First-principles data

Calculations on a neutral C monovacancy (VC) in calcite-type manganous carbonate (40-atom simulation cell) with DFT-r2SCAN yield a theoretical width of the largest electronic gap close to EF of 1.194 eV and a theoretical E_LUMO − E_HOMO of 0.000 eV.
Calculations on a neutral K monovacancy (VK) in potassium tribromide (space group R3̄m) (32-atom simulation cell) with DFT-HSE06 yield a theoretical width of the largest electronic gap close to EF of 3.014 eV, a theoretical E_LUMO − E_HOMO of 0.000 eV, a net spin magnetic moment per cell of 1 μ_B and a highest spin magnetic moment among all atomic sites of 0.050 μ_B.
Calculations on a neutral Mg monovacancy (VMg) in AlGa₃Mg₂O₈ (space group C2/m) (28-atom simulation cell) with r²SCAN+SOC yield a theoretical width of the largest electronic gap close to EF of 2.793 eV and a theoretical E_LUMO − E_HOMO of 0.000 eV.
With DFT-PBEsol, we obtain for a neutral Si-on-Ge antisite in Zn2GeSiN4 (space group I-42m) (40-atom cell) a theoretical width of the largest electronic gap close to EF of 1.866 eV and a theoretical E_LUMO − E_HOMO of 1.866 eV.
With PBEsol+D3, we obtain for Al₂In₄P₃As₃ (space group P3m1) a theoretical width of the largest electronic gap close to EF of 0.569 eV and a theoretical E_LUMO − E_HOMO of 0.569 eV.
With DFT-HSE06, we obtain for a neutral Ga monovacancy (VGa) (site 2 of 2) in Al₄Ga₃InAs₈ (space group C2) (32-atom simulation cell) a theoretical width of the largest electronic gap close to EF of 1.005 eV and a theoretical E_LUMO − E_HOMO of 0.000 eV.
Calculations on a Bi atom occupying a Mn lattice site (BiMn) in SnCr₂MnO₆ (space group R3) (sublattice concentration 1/4) with GAM yield a theoretical width of the largest electronic gap close to EF of 0.719 eV and a theoretical E_LUMO − E_HOMO of 0.000 eV.
With DD-RSH-CAM, we obtain for a neutral Te vacancy (site 3 of 3) in WMoSeTe3 (space group Pmm2) (24-atom cell) a theoretical width of the largest electronic gap close to EF of 0.647 eV and a theoretical E_LUMO − E_HOMO of 0.647 eV.
With DSH, we obtain for boron nitride (space group P6̄m2) a theoretical width of the largest electronic gap close to EF of 6.813 eV and a theoretical E_LUMO − E_HOMO of 6.813 eV. Experiment gives it an optical gap of 6.04 eV (deep-UV cryogenic micro-photoluminescence of the exciton).
Calculations on a N atom occupying an O lattice site (NO) in RhCs₄O₄ (space group C2/m) (sublattice concentration 1/16) with DFT-HSE06 yield a theoretical width of the largest electronic gap close to EF of 1.659 eV, a theoretical E_LUMO − E_HOMO of 1.659 eV, a net spin magnetic moment per cell of 9 μ_B and a highest spin magnetic moment among all atomic sites of 1.540 μ_B.
With r²SCAN+rVV10, we obtain for a neutral Sr monovacancy (VSr) in Sr₄NaB₃N₆ (space group Im3̄m) (28-atom simulation cell) a theoretical width of the largest electronic gap close to EF of 2.397 eV and a theoretical E_LUMO − E_HOMO of 0.000 eV.
With revM06, we obtain for ordered GaP₀.₈Sb₀.₂ (space group I4̄) a theoretical width of the largest electronic gap close to EF of 3.217 eV and a theoretical E_LUMO − E_HOMO of 3.217 eV.